Calculated properties

Formula, Space group, Case, Theory, Remark, Result, experiment
trigonal VMoN₂, No. 164, "(101̄0) slab, 4.9 Å slab", DFT (LDA), -, surface energy γ 2.7 J/m2, -
GaAlP2, Pmn21, -, DFT (LDA), -, V/N 20 Å^3/atom, -
Sr2NiMoO6, I4/m, "neutral Mo-on-Ni antisite, 40-atom cell, from the pure elements", DFT (PBEsol), -, energy of formation -2.0 eV, -
AuAl, P21/m, "(010) surface, 7.0 Å film", DFT (LDA), doubtful: it includes the strain energy of another functional's geometry, surface energy γ 1.2 J/m2, -
orthorhombic dirubidium trisulfide, No. 36, "(100) slab, 7.6 Å slab", DFT (PBE), -, calculated minimum direct energy gap 1.643 eV, -
cubic stannic sulfide, No. 227, "(001) slab, 10.6 Å slab", DFT (PBE), -, IP 6.0 eV, "SnS2 (2H polytype, hexagonal layered, P-3m1): ionisation energy 6.44 eV (single crystal, (001) face, 300 K, XPS valence band and secondary electron cut-off)"
monoclinic ordered WSe₁.₅S₀.₅, No. 8, "ultrathin sheet, 2 layers thick", PBE+D3(BJ), -, mh* (harmonic average over directions) 1.092 m0, -
trigonal ordered In₀.₅Ga₀.₅Sb, No. 156, "(112̄0) slab, 4.5 Å slab", PET-MAD-S 1.6+D3(BJ) (machine-learned potential), -, surface energy γ 0.5 J/m2, -
cubic BaSrTiSnO₆, No. 216, -, DFT (r2SCAN), -, shear modulus (VRH average) 107.4 GPa; Young's modulus (Voigt–Reuss–Hill average) 266.9 GPa; highest Gamma-point phonon wavenumber of the calculated cell 793.9 cm-1, -
rhombohedral B₂NP, No. 160, -, PET-OMAD-S (machine-learned potential), -, V/N 9 Å^3/atom, -
trigonal HfNb₃Al₂C₂, No. 156, "Sc_{Nb} defect (site 2 of 3), site fraction 1/12", PET-MAD-S 1.6 (machine-learned potential), -, substitution energy E_sub -0.2 eV, -
cubic FeCo, No. 221, -, DFT (PBE), -, maximum atom-resolved spin moment 2.635 μ_B, ordered moment 2.9 μB (for Fe)
cubic indium mononitride, No. 216, "(110) slab, 7.1 Å slab", PBE+D4, doubtful: it includes the strain energy of another functional's geometry, surface energy γ 1.5 J/m2, -
monoclinic Au₉HgSn₂, No. 5, -, PET-OMat-S (machine-learned potential), -, formation energy per atom 0.0 eV atom⁻¹, -
tetragonal Na₂SbPN₄, No. 82, -, DFT (LDA), -, electron effective mass 0.42 m0, -
CdSnSeTe, R3m, -, DFT (PBE), -, density of states within about 0.4 eV of the Fermi energy 0.178 states/eV per atom, -
orthorhombic CoMgZn₃O₅, No. 44, -, DFT (PBE), -, V/N 10 Å^3/atom, -
tetragonal Lu₂VAsS₈, No. 119, -, SevenNet-0 (machine-learned potential), -, shear modulus (VRH average) 10.82 GPa; Young's modulus (Voigt–Reuss–Hill average) 29.81 GPa; highest Gamma-point phonon wavenumber of the calculated cell 459.3 cm-1; Poisson's ratio (Voigt–Reuss–Hill average) 0.378; longitudinal wave velocity of the polycrystalline aggregate 3.611 km/s; vt (polycrystal) 1.602 km/s, -
YNi2B2C, I4/mmm, "(100) surface, 7.0 Å film", DFT (PBE), -, work function φ 3.8 eV, -
rhombohedral elemental antimony, No. 166, -, DFT (PBE), -, unit-cell edge length a 4.378 Å; unit cell dimension c 11.54 Å; ρ 6.330 g/cc; ⟨dNN⟩ 2.951 Å; shortest interatomic distance 2.951 Å, "a = 4.299, c = 11.25 Å (trigonal, hexagonal axes), density 6.7 g/cm³ (antimony, A7 (arsenic type))"
tetragonal RuCuAl₄, No. 129, "(100) slab, 8.3 Å slab", r²SCAN+SOC, doubtful: it includes the strain energy of another functional's geometry, surface energy γ 1.3 J/m2, -
trigonal Ga₆N₅As, No. 156, "Sn_{Ga} defect (site 2 of 6), doped with 5.56% tin", DFT (PBEsol), -, density of states within about 0.4 eV of the Fermi energy 0.106 states/eV per atom, -
wurtzite AlAs, P63mc, "(10-10) surface, 10.4 Å film", revPBE, doubtful: it includes the strain energy of another functional's geometry, surface energy γ 0.6 J/m2, -
monoclinic PtNiCu₂, No. 12, -, DFT (r2SCAN), -, density of states within about 0.2 eV of the Fermi energy 0.566 states/eV per atom, -
HfNi3, P63/mmc, "Zr substituting for Hf, 1 in 6", DFT (PBEsol), doubtful: it includes the strain energy of another functional's geometry, substitution energy E_sub 0.2 eV, -
ThCu2Si2, I4/mmm, "neutral Cu-on-Si antisite, 25-atom cell", DFT (PBEsol), -, density of states within about 0.4 eV of the Fermi energy 0.298 states/eV per atom, -
monoclinic TiTaSi₄, No. 5, "Al_{Si} defect (site 4 of 4), site fraction 1/20", DFT (PBEsol), -, density of states within about 0.4 eV of the Fermi energy 0.380 states/eV per atom, -
tetragonal CoAgAl₂, No. 123, "(110) slab, 4.1 Å slab", DFT (PBE), -, ⟨dNN⟩ 2.535 Å; film thickness (nucleus to nucleus) 2.210 Å; shortest interatomic distance 2.431 Å, -
orthorhombic Re₂AlB₂, No. 65, "(110) slab, 11.7 Å slab", DFT (LDA), -, work function φ 5.1 eV, -
monoclinic arsenic(III) telluride, No. 12, "S_{Te} defect (site 2 of 3), site fraction 1/18", optB88-vdW, "doubtful: the k-points may have missed a band edge, or a crossing of bands", calculated width of the largest electronic gap close to EF 0.409 eV; calculated energy of the lowest unoccupied state relative to the highest occupied state 0.409 eV, undoped As2Te3 (C2/m): band gap 1.0 eV (298 K)
1T-hafnium(IV) sulfide, -, "ultrathin sheet, 2 layers thick", PBE+D3(BJ), -, ⟨dNN⟩ 2.544 Å; vertical distance between the top and bottom atoms 8.717 Å; average spacing between neighboring layers 5.797 Å, -
hexagonal molybdenum mononitride, No. 194, "(101̄0) slab, 7.4 Å slab", DFT (PBEsol), -, work function φ 4.8 eV, MoN (phase not stated): work function 5.33 eV (capacitor top electrode material)